{"formula": "Mg2AsBiO6", "sg": "R3, rhombohedral", "case": "keeping the Mg2ScBiO6 lattice", "xc": "r2SCAN", "directionally averaged hole effective mass (harmonic mean) [m₀]": 2.579, "G_VRH [GPa]": 67.18, "E_VRH [GPa]": 173.2, "c11 [GPa]": 254.5, "c12 [GPa]": 99.11}
{"formula": "Pb7Lu3", "sg": "Cmmm, orthorhombic", "xc": "r2SCAN+SOC", "heat of formation [eV atom⁻¹]": -0.3}
{"formula": "Pb3Pd2Hf3", "sg": "P-62m, hexagonal", "xc": "r2SCAN", "volume [A^3/atom]": 21}
{"formula": "CaIn2Sb", "sg": "P4/mmm", "case": "at 3 GPa", "xc": "PBEsol", "volume [A^3/atom]": 24}
{"formula": "ZrTiIr4Cu2", "sg": "P4/mmm", "xc": "r2SCAN", "average DOS within approximately ±0.4 eV of the Fermi level [states/eV per atom]": 0.715}
{"formula": "Co6Nb7 mu phase", "xc": "r2SCAN", "a [Å]": 4.954, "lattice constant c [Å]": 25.87, "density ρ [g/cm³]": 9.095, "mean nearest-neighbour (NN) spacing [Å]": 2.530}
{"formula": "GaAlP2Te4Se4", "sg": "P1, triclinic", "case": "-0.5% strain applied along the [100] axis", "xc": "PBEsol", "volume [A^3/atom]": 28}
{"formula": "C6Br6", "sg": "P2_1/c, monoclinic", "xc": "r2SCAN+D3(BJ)", "effective mass of electrons [m₀]": 0.62}
{"formula": "CF2O3S2", "sg": "P3_121, trigonal", "xc": "r2SCAN+D3(BJ)", "directionally averaged hole effective mass (harmonic mean) [m₀]": 3.712}
{"formula": "SnZn5Ca5Li", "sg": "Imm2, orthorhombic", "xc": "HISS", "calculated electronic band gap [eV]": 0.0}
{"formula": "SnAg4Eu", "sg": "F-43m, cubic", "xc": "PET-OMat-S (machine-learned potential)", "lowest q = 0 optical phonon frequency ν_opt (minus sign if imaginary) [1/cm]": 42.70}
{"formula": "PbCd3Se2Te2", "sg": "Fmm2, orthorhombic", "xc": "r2SCAN", "effective mass of electrons [m₀]": 0.27}
{"formula": "Ir2MgO6", "sg": "P-42_1m, tetragonal", "xc": "MACE-MPA-0 (machine-learned potential)", "K0 [GPa]": 179}
{"formula": "IrTiGe", "sg": "P-62m, hexagonal", "xc": "PBEsol", "K0 [GPa]": 215}
{"formula": "COSe", "sg": "R3m, rhombohedral", "case": "under 4 GPa", "xc": "HSE06+D3", "calculated electronic band gap [eV]": 4.4}
{"formula": "AuS2I", "sg": "C222_1, orthorhombic", "xc": "r2SCAN+D3(BJ)", "effective mass of electrons [m₀]": 0.44}
{"formula": "zinc-blende MgSe", "sg": "F-43m, cubic", "case": "-1.5% (001) biaxial strain", "xc": "HSE06", "calculated Eg (direct) [eV]": 3.647, "median optical transition energy [eV]": 7.406, "energy relative to the unstrained structure [meV atom⁻¹]": 1.871, "half-trace of the in-plane stress tensor (compression negative) [GPa]": -0.777, "lab value": "unstrained MgSe (zinc blende, F-43m): band gap 4.05 eV (300 K)"}
{"formula": "SnY2C", "sg": "P6_3/mmc, hexagonal", "xc": "HSE06", "K0 [GPa]": 85}
{"formula": "LiAuH2S2", "sg": "Pm", "case": "at 12 GPa", "xc": "PBEsol", "density ρ [g/cm³]": 6.344, "mean nearest-neighbour (NN) spacing [Å]": 1.728, "shortest Li–neighbor distance in the first coordination shell [Å]": 2.443, "maximum first-shell bond length around lithium [Å]": 2.751, "volume change [%]": -24.54}
{"formula": "NbTiVS6", "sg": "Cm, monoclinic", "case": "-2.25% strain applied along the [010] axis", "xc": "TM", "net magnetic moment μ [Bohr magnetons per atom]": 0.2}
{"formula": "rhombohedral LaFeO3", "sg": "R-3c", "case": "+2% uniaxial strain along [11-20], other dimensions held", "xc": "r2SCAN", "remark": "doubtful: the cells may differ in a second way, such as a distortion that only some of them made, so their differences needn't come from the stated change", "average DOS within approximately ±0.2 eV of the Fermi level [states/eV per atom]": 0.122, "spin polarization near the Fermi level [%]": -20.72, "energy relative to the unstrained structure [meV atom⁻¹]": 4.058}
{"formula": "thoreaulite (SnTa2O6)", "case": "under 10 GPa", "xc": "HSE06", "remark": "doubtful", "effective mass of electrons [m₀]": 1.44}
{"formula": "Cr2ScGe2", "sg": "I4/mmm, tetragonal", "case": "(001) in-plane biaxial strain of -1.5%, no out-of-plane cell relaxation", "xc": "HSEsol", "net magnetic moment μ [Bohr magnetons per atom]": 0.0}
{"formula": "HfPb4Ba2O8", "sg": "I4/mmm, tetragonal", "xc": "r2SCAN", "heat of formation [eV atom⁻¹]": -2.1}
{"formula": "GaNiKF6", "sg": "P312, trigonal", "xc": "BEEF-vdW", "net magnetic moment μ [Bohr magnetons per atom]": 0.2}
{"formula": "CrMn2S6", "sg": "C2/m, monoclinic", "xc": "rev-vdW-DF2", "net magnetic moment μ [Bohr magnetons per atom]": 0.9}
{"formula": "In2Sc2YN5", "sg": "R3m, rhombohedral", "case": "+1.5% strain along [0001], no Poisson relaxation", "xc": "r2SCAN", "mean nearest-neighbour (NN) spacing [Å]": 2.321, "shortest In–neighbor distance in the first coordination shell [Å]": 2.338, "maximum first-shell bond length around indium [Å]": 2.358}
{"formula": "r-Al2Ti", "case": "+1% (001) biaxial strain", "xc": "MEAM (force field)", "volume [A^3/atom]": 17, "lab value": "unstrained Al2Ti (Cmmm): volume 16.09 Å³/atom (diffraction)"}
{"formula": "GaInZnSe3Te", "sg": "P1, triclinic", "case": "+2.4% strain applied along the [100] axis", "xc": "HSE06", "effective mass of electrons [m₀]": 0.16}
{"formula": "AuMn2CrN", "sg": "P4/mmm, tetragonal", "xc": "PBEsol", "volume [A^3/atom]": 12}
{"formula": "CrBaLi2O4", "sg": "I-42m, tetragonal", "case": "↑↓↑↓ spin order", "xc": "LDA", "net magnetic moment μ [Bohr magnetons per atom]": 0.0}
{"formula": "Sb2S7", "sg": "P-1, triclinic", "case": "-1% (001) biaxial strain", "xc": "r2SCAN+D3(BJ)", "maximum first-shell bond length around antimony [Å]": 2.586}